* LaYGa2O6 (P4/mmm), on the lattice of LaYAl2O6: revPBE computed minimum direct energy gap 3.223 eV
* α-gallium orthophosphate (P3$_{1}$21, #152), under biaxial strain of -0.75% in the (0001) plane: HSE06@PBE computed minimum direct energy gap 6.466 eV [measured: unstrained GaPO4 (P3121): band gap = 7.1 eV]
* Al2AsSb (P-4m2): HSE06 computed minimum direct energy gap 1.390 eV
* CuPt-ordered GaP$_{0.5}$As$_{0.5}$, constrained to the Al$_{2}$PAs lattice: r2SCAN computed minimum direct energy gap 1.421 eV [measured: GaP0.5As0.5 (alloy, F-43m): smallest direct gap = 2.04 eV (polycrystal, 1e+17 carriers per cm³, 300 K, electroreflectance)]
* AlGa$_{2}$InO$_{6}$ (R3, #146), under biaxial strain of +1.2% in the (0001) plane: revTPSS computed minimum direct energy gap 2.733 eV
* ordered Si$_{2.25}$Ge$_{0.75}$N$_{4}$ (P1, #1), (100) biaxial strain, ε$_{∥}$ = -1.5%, ε$_{⊥}$ = 0: PBE computed minimum direct energy gap 4.142 eV
* wurtzite MgSe (P63mc): HSE06@PBE computed minimum direct energy gap 3.559 eV [measured: MgSe (zinc blende, F-43m): band gap = 4.05 eV (300 K)]
* AsSI (Pnma), -2% biaxial strain in the (001) plane: LDA computed minimum direct energy gap 1.482 eV
* Al$_{2}$BiLaO$_{6}$ (P4$_{2}$/mcm, #132), pressure: 12 GPa: r2SCAN computed minimum direct energy gap 3.696 eV
* HfO$_{4}$Sn (P-4m2, #115): GW (G0W0 from PBEsol) computed minimum direct energy gap 3.395 eV
* CuORb (I4/mmm, #139), input structure in space group I4/m: PBE computed minimum direct energy gap 1.187 eV
* Ge$_{3}$S$_{2}$Se$_{2}$Sn (Pm, #6): WC computed minimum direct energy gap 0.976 eV
* ordered Sn$_{0.4}$Si$_{0.6}$C (Cm, #8): PBEsol computed minimum direct energy gap 1.603 eV
* InAlSb2 (P3m1), +0.75% uniaxial strain along [11-20]: HSE06@PBE computed minimum direct energy gap 0.947 eV
* zinc hexafluorostannate (Pm, #6), under biaxial strain of -4.5% in the (100) plane: LDA computed minimum direct energy gap 1.552 eV
* AlAs$_{3}$Ga$_{2}$ (I-4m2, #119), under biaxial strain of +3% in the (001) plane: GW (G0W0 from PBE) computed minimum direct energy gap 0.902 eV
* silicon dioxide (P6$_{2}$22, #180), [1-100] axis strained uniaxially by +0.5%: AM05 computed minimum direct energy gap 5.903 eV [measured: unstrained SiO2 (P42/mnm): optical gap = 8.75 eV (single crystal, 290 K, optical absorption threshold)]
* AsO$_{10}$P$_{4}$Ta (Pc, #7): HSE06@PBE computed minimum direct energy gap 3.230 eV
* 4H-germanium carbide (P6$_{3}$mc, #186), under biaxial strain of +2% in the (0001) plane: GW (G0W0 from PBE) computed minimum direct energy gap 3.423 eV
* cadmium metavanadate (Fm-3m, #225), pressure: 15 GPa: r²SCAN+rVV10 computed minimum direct energy gap 0.279 eV
* ordered Sn$_{0.125}$Si$_{0.375}$Ge$_{0.5}$ (Pmm2, #25): SCAN computed minimum direct energy gap 0.497 eV
* ordered Ge$_{0.25}$Si$_{0.75}$ (P3m1, #156), pressure: 0.5 GPa: GW (G0W0 from LDA) computed minimum direct energy gap 1.158 eV
* rock-salt BaS (Fm-3m), at 3 GPa: LDA computed minimum direct energy gap 1.836 eV [measured: BaS (NaCl type, Fm-3m) at ambient pressure: smallest direct gap = 3.94 eV (single crystal, 2 K, direct gap at X point)]
* ordered Sn$_{0.75}$Si$_{0.25}$O$_{2}$ (R-3, #148), under biaxial strain of +3% in the (10-10) plane: TPSS computed minimum direct energy gap 0.668 eV
* Ga$_{2}$In$_{2}$SSe$_{3}$ (P3m1, #156): PBEsol+D3(BJ) computed minimum direct energy gap 0.528 eV
* Ga4Al2P5As (Cm), +2% biaxial strain in the (001) plane, other dimensions held: r2SCAN computed minimum direct energy gap 1.652 eV
* wurtzite boron monophosphide (P6$_{3}$mc, #186): GW (G0W0 from PBE) computed minimum direct energy gap 3.605 eV [measured: BP (F-43m): smallest direct gap = 4.25 eV (film, photo- and electroreflectance)]
* K$_{2}$Li$_{2}$Se$_{3}$Te (P3m1, #156), pressure: 0.5 GPa: PBE computed minimum direct energy gap 0.526 eV
* Br$_{2}$ClCuNa$_{2}$ (P3m1, #156): HSE06 computed minimum direct energy gap 3.397 eV
* ScAlN2 (P3m1): r2SCAN computed minimum direct energy gap 2.115 eV
* As$_{2}$CaZn$_{2}$ (P-3m1, #164): PBEsol computed minimum direct energy gap 0.437 eV
* BeCd$_{3}$Se$_{2}$Te$_{2}$ (P3m1, #156): PBE0@PBE computed minimum direct energy gap 1.788 eV